Computed values

Q: What does GGA-PBEsol give for a (010)-oriented slab of lanthanum yttriate (around 8 Å in thickness, indices relative to the ordered structure's axes)?
A: The calculated band gap is 2.96 eV.

Q: What does r²SCAN give for a sheet of Sb4S3Te3 (remark: doubtful)?
A: The electron affinity is 4.13 eV.

Q: What does PET-MAD-S 1.6 (machine-learned potential) give for the (001) surface of δ′-dititanium nitride (8.8 Å slab)?
A: The surface energy is 2.09 J/m2.

Q: What does GGA-PBEsol give for the (010) surface of As5 In6 Sb1 (space group #8) (19.6 Å slab)?
A: The electron affinity is 4.44 eV.

Q: What does GGA-PBE give for Ge1 Si2 Sn1 (space group #8)?
A: The volume is 24.9 Å³/atom.

Q: What does rev-vdW-DF2 give for the (001) surface of rutile-type ruthenium oxide (10.8 Å slab)?
A: The work function is 4.62 eV.
When RuO2 (tetragonal, P42/mnm) is measured, the work function is 5.2 eV.

Task: estimate the LDA result for the (110) surface of chalcopyrite AgGaS2 (space group I-42d) (4.0 Å film).
Answer: mean distance to the nearest neighbour 2.267 Å, distance between the film's outermost nuclei 3.042 Å and shortest distance between two atoms 2.224 Å

Task: estimate the GGA-PBE result for a neutral Mg monovacancy (V_Mg) in Cu2 Mg1 O4 (space group #15) (supercell of 28 atoms).
Answer: mean outward shift of the defect site's first shell of neighbours 0.148 Å and largest shift of a host atom 0.213 Å

Task: estimate the GGA-PBE result for the (001) surface of iron monoboride (space group #63) (5.9 Å slab).
Answer: density of states within about 0.2 eV of the Fermi level 0.780 states/eV per atom, spin polarisation near the Fermi level -50.51 % and largest spin moment on one atom 1.778 μB

Q: What does MACE-MPA-0 (machine-learned potential) give for C1 Ge3 Si3 Sn1 (space group #38)?
A: The formation energy is 0.21 eV/atom.

Q: What does r²SCAN give for the (100) surface of alpha-CsHF2 (space group I4/mcm) (15.3 Å film) (remark: doubtful: it includes the strain energy of another functional's geometry)?
A: The surface energy is 0.20 J/m2.

Q: What does r²SCAN give for Nb substituting for Sc in ScTa2V (space group Pmm2) (1 in 8) (remark: doubtful: it includes the strain energy of another functional's geometry)?
A: The substitution energy is -2.86 eV.

Q: What does r²SCAN give for palladium monosulfide (space group #131)?
A: The shear modulus (Hill average) is 21.46 GPa, the Young's modulus (Hill average) is 60.50 GPa, the elastic constant C11 is 159.2 GPa, the elastic constant C12 is 48.01 GPa, the elastic constant C13 is 102.6 GPa and the elastic constant C33 is 246.8 GPa.

Task: estimate the GGA-PBEsol result for the (110) surface of Ag1 Al2 Co1 (space group #123) (8.1 Å slab).
Answer: net magnetic moment 0.01 μB/atom

Q: What does GGA-PBEsol give for S4 Se3 Sn3 Te1 Ti1 (space group #160)?
A: The formation energy is -0.53 eV/atom.

Task: estimate the r²SCAN result for Li2CuMoWO8 (space group P1).
Answer: lattice constant a 4.989 Å, lattice constant b 5.466 Å and lattice constant c 5.878 Å

Task: estimate the LDA result for zinc blende ZnS (space group #216).
Answer: lattice constant a 5.304 Å, density 4.337 g/cm³, mean distance to the nearest neighbour 2.297 Å and mean distance from Zn to its 4 nearest neighbours 2.297 Å
In experiments on it, a = 5.409 Å (sphalerite, 298 K) and the density is 4.09 g/cm³ (β, 300 K).

Task: estimate the r2SCAN+D4 result for a 2D form of Ga1 S3 Sb3 Se1 Te2 (space group #8) (layer count 1) (remark: doubtful).
Answer: electron affinity 5.05 eV

Q: What does GGA-PBE give for the (11-20) surface of wurtzite indium mononitride (7.2 Å slab)?
A: The ionization energy is 5.35 eV.

Q: What does GGA-PBEsol give for a neutral O monovacancy (V_O) (4-fold site) in Hf1 O6 Sr2 Ti1 (space group #87) (supercell of 30 atoms)?
A: The mean outward shift of the defect site's first shell of neighbours is 0.039 Å and the largest shift of a host atom is 0.109 Å.

Task: estimate the PBE0@PBE result for Bi1 S1 Sb3 Te5 (space group #8).
Answer: calculated widest gap near the Fermi level 0.938 eV and calculated gap between filled and empty levels 0.938 eV

Task: estimate the GGA-PBE result for the (001) surface of fcc iridium (3.8 Å slab).
Answer: density of states within about 0.2 eV of the Fermi level 1.810 states/eV per atom

Task: estimate the MEAM (force field) result for the (100) surface of Co1 Cu1 (space group #12) (12.3 Å slab).
Answer: surface energy 1.41 J/m2

Q: What does LDA give for the (11-20) surface of Ca2N (space group R-3m) (8.9 Å film)?
A: The work function is 2.54 eV.
Experiment gives Ca2N (R-3m) a work function of 2.6 eV (photoemission).